According to DFT (PBE), HfTi3Si3Ge (Pm) has a formation energy of -0.73 eV/atom.
At the DFT (PBE) level, calcium nickel silicide (Ca3Ni7Si4) (Pnnm, No. 58) shows a magnetic moment of 0.00 μB/atom.
According to HSE06@PBE, antifluorite Be2C (uniaxial ε_[110] = +3%, ε⊥ = 0) has a theoretical band gap of 1.64 eV.
At the PBE+U level, calcium chromium oxide (Ca5Cr5O14) (P-3m1, No. 164) shows a volume of 12.7 Å³/atom.
According to DFT (PBE), tantalum niobium tungsten boride (Ta2Nb2WB5) (R-3m, No. 166) has a density of states within about 0.2 eV of the Fermi level of 0.258 states/eV per atom.
At the GFN1-xTB (tight binding) level, ordered Ga0.8Al0.2As (I-4, No. 82) shows a volume of 23.6 Å³/atom.
According to optB86b-vdW+U, LiNiP3O9 (R3) has a magnetic moment of 0.14 μB/atom.
According to HSE06@PBE, hafnium zirconium sulfide (Hf2ZrS6) (C2/m, No. 12) ((001)-plane biaxial strain: -1%) has a theoretical smallest direct gap of 1.887 eV.
At the DFT (PBEsol) level, CsGeCl3 (Pm-3m, No. 221) (keeping the CsGeBr3 lattice) shows an electron effective mass of 0.22 m_e.
According to DFT (PBEsol), TiCrN2 (R-3m) has a density of states within about 0.4 eV of the Fermi level of 0.405 states/eV per atom, a spin polarisation near the Fermi level of -6.46 %, a largest spin moment on one atom of 2.191 μB and an energy relative to the P-3m1 order of -38.39 meV/atom.
At the PET-OMAD-S (machine-learned potential) level, vanadium molybdenum nitride (VMoN2) (R-3m, No. 166) shows a formation energy of -0.72 eV/atom.
According to PET-OMAD-S (machine-learned potential), CdSnO3 (C2/m) has a volume of 13.3 Å³/atom.
According to rev-vdW-DF2, Al2Ga3N3Sb2 (R3m, No. 160) has a formation energy of -0.23 eV/atom.
At the DFT (PBE) level, Ta2NbN3 (P-6) (-0.75% biaxial strain in the (10-10) plane) shows a volume of 11.4 Å³/atom.
At the rigid-ion Morse (force field) level, strontium tin titanium oxide (Sr3SnTi2O9) (Cmmm, No. 65) ((001)-plane biaxial strain: +0.8%) shows a volume of 12.6 Å³/atom.
At the DFT (PBEsol) level, ordered In0.5Al0.5N (P3m1, No. 156) (remark: doubtful: it includes the strain energy of another functional's geometry) shows a formation energy of -0.62 eV/atom.
At the DFT (LDA) level, cinnabar-type HgO (+1.5% biaxial strain in (0001), no Poisson relaxation) shows an energy relative to the unstrained cell of 2.076 meV/atom and a mean in-plane stress, positive in tension of 1.402 GPa.
According to DFT (PBEsol), ordered In0.5Ga0.5Sb (P3m1, No. 156) ([11-20] axis strained uniaxially by -1.2%) has an energy relative to the unstrained cell of 0.998 meV/atom and a uniaxial stress, positive in tension of -0.776 GPa.
At the Stillinger-Weber (force field) level, zinc-blende CdS (F-43m, No. 216) ((001)-plane biaxial strain: +1%) shows a volume of 25.2 Å³/atom. When unstrained CdS (F-43m) is measured, the volume is 24.81 Å³/atom (diffraction).
At the rSCAN level, copper gallium aluminum oxide (Cu2GaAlO4) (P-3m1, No. 164) shows a formation energy of -1.88 eV/atom.
At the PET-OMAD-S (machine-learned potential) level, Pt3Rh intermetallic (Cmmm, No. 65) shows a formation energy of -0.01 eV/atom.
According to DFT (PBE), titanium vanadium molybdenum nitride (Ti2VMoN4) (Cm, No. 8) ((010)-plane biaxial strain: +3.6%) has a lattice constant a of 10.34 Å, a lattice constant b of 2.900 Å, a lattice constant c of 5.473 Å, a density of 6.162 g/cm³, a mean distance to the nearest neighbour of 2.047 Å and a shortest distance from V to its first shell of neighbours of 2.016 Å.
At the DFT (PBE) level, delta-WN (P-6m2, No. 187) ((11-20)-plane biaxial strain: -0.5%) shows a volume of 10.3 Å³/atom. In the lab, unstrained WN (P-6m2) shows a volume of 10.23 Å³/atom (diffraction).
According to PET-OMat-S (machine-learned potential), lithium scandium fluoride (LiScF4) (R-3m, No. 166) (P = 2.5 GPa) has a volume of 11.1 Å³/atom.